Calculated properties

formula & symmetry & system & experiment & functional & remark & result \\
\hline
orthorhombic scandium selenide Sc$_{3}$Se & Cmcm & - & - & rMS-RPBEl & - & N(E) within ~0.2 eV of E$_{F}$ 0.987 states/eV per atom \\
orthorhombic zirconium molybdenum oxide ZrMo$_{2}$O$_{8}$ & Pmn2$_{1}$ & +1% strain applied along the [010] axis & unstrained ZrMo2O8 (Pmn21): volume 17.87 Å³/atom (diffraction) & PET-OMAD-S (machine-learned potential) & - & mean atomic volume 18.1 Å3/atom \\
monoclinic F$_{8}$MgNbO$_{2}$V & Cm & - & - & rVV10 & - & bulk modulus K 25 GPa \\
Na2PdPtP2S8 & Fmmm & - & - & MACE-MPA-0 (machine-learned potential) & - & mean atomic volume 24.4 Å3/atom \\
tetragonal MgRhCu$_{2}$ intermetallic & I-4m2 & - & - & PET-OMAD-S (machine-learned potential) & - & C$_{44}$ 80.30 GPa; ν$_{VRH}$ 0.342; polycrystalline P-wave velocity 4.988 km/s; speed of sound (shear waves, polycrystal) 2.447 km/s; Debye temperature from elastic wave velocities 346.7 K \\
MgYCu4 & F-43m & - & - & PBEsol+SOC & - & calculated bandgap energy 0.00 eV \\
tetragonal MoZnAl$_{2}$ intermetallic & I-4m2 & - & - & r2SCAN meta-GGA & without LO-TO splitting & highest-frequency Γ mode without LO–TO splitting 367 cm⁻¹ \\
AlB2-type B$_{2}$Hf & - & - & resistivity 10 μΩ cm, resistivity 10.6 μΩ cm (298 K, probably sintered sample) & r2SCAN meta-GGA & doubtful: two programs disagree under PBEsol & ab-plane electron-phonon resistivity at 300 K 4.687 μΩ-cm; phonon-induced electrical resistivity in the c direction at 300 K 5.692 μΩ-cm; electron-phonon interaction constant lambda 0.134 \\
cubic MnCo$_{2}$Sn intermetallic & Fm-3m & - & formation enthalpy -62.5 kJ/mol, or -0.162 eV per atom (give or take 0.029, at 298 K, by direct synthesis calorimetry) & DFT-LDA & - & formation energy from the elements -0.06 eV atom⁻¹ \\
KIrS2 & P-3m1 & - & - & HSE06 hybrid DFT & - & formation energy from the elements -0.87 eV atom⁻¹ \\
cubic Ti$_{2}$GaAl intermetallic & Fm-3m & - & - & DFT (PBEsol) & without LO-TO splitting & highest-frequency Γ mode without LO–TO splitting 298 cm⁻¹ \\
orthorhombic RuRh$_{5}$ intermetallic & Cmmm & - & - & r2SCAN+rVV10 & - & N(E) within ~0.2 eV of E$_{F}$ 1.067 states/eV per atom \\
zinc-blende InP & F-43m & - & volume 25.41 Å³/atom (diffraction) & DFT (PBEsol) & - & mean atomic volume 25.4 Å3/atom \\
NaIn3P2Te2 & P-4m2 & -3% biaxial strain in the (001) plane & - & CHGNet 0.3.0+D3(BJ) (machine-learned potential) & without LO-TO splitting & highest-frequency Γ mode without LO–TO splitting 270 cm⁻¹ \\
ScMoFe4 & F-43m & - & - & OFR2 & doubtful & magnetization M 1.04 Bohr magnetons per atom \\
trigonal cadmium zinc selenide CdZn$_{2}$Se$_{3}$ & P3m1 & at p = 3 GPa & - & HSE06 hybrid DFT & - & unit-cell parameter a 4.057 angstrom; c lattice constant 10.04 angstrom; ρ 5.568 g/cm3; nearest-neighbor distance averaged over all atoms 2.458 angstrom; shortest Se–neighbor distance in the first coordination shell 2.424 angstrom; longest Se–neighbour distance in the first coordination sphere 2.602 angstrom \\
orthorhombic nickel telluride NiTe$_{2}$ & Pnnm & - & - & DFT (PBEsol) & - & frequency of the lowest Γ-point optical mode (negative values denote imaginary frequencies) 62.99 cm⁻¹ \\
Ti2MoZr6N3 & C2/m & -3% uniaxial strain along [010] & - & r2SCAN meta-GGA & - & mean atomic volume 16.6 Å3/atom \\
orthorhombic calcium aluminum silicide CaAlSi & Cmcm & - & - & HSE06 hybrid DFT & - & N(E) within ~0.2 eV of E$_{F}$ 0.318 states/eV per atom \\
YScAu2Ge2 & P3m1 & - & - & AM05 & - & mean atomic volume 19.2 Å3/atom \\
tetragonal Ca$_{2}$AgGa intermetallic & P4/mmm & - & - & r2SCAN meta-GGA & - & calculated bandgap energy 0.00 eV \\
tetragonal Mg$_{4}$RhCu intermetallic & P4/mmm & - & - & DFT (PBEsol) & - & formation energy from the elements -0.20 eV atom⁻¹ \\
delafossite AgAlO$_{2}$ & R-3m & - & - & PET-OMAD-S (machine-learned potential) & - & Hill shear modulus 63.18 GPa; VRH Young's modulus 168.1 GPa; max. Γ phonon freq. (computed cell) 683.2 cm⁻¹; ν$_{VRH}$ 0.330 \\
cubic MgGaPd$_{2}$ intermetallic & Fm-3m & - & - & r2SCAN meta-GGA & - & N(E) within ~0.2 eV of E$_{F}$ 0.372 states/eV per atom; Fermi velocity averaged over the Fermi surface 9.216 10⁵ m/s; Drude plasma energy ħω_p averaged over directions 7.817 eV; mean ρ$_{0}$ × λ over crystal directions 7.951 10⁻¹⁶ Ω m² \\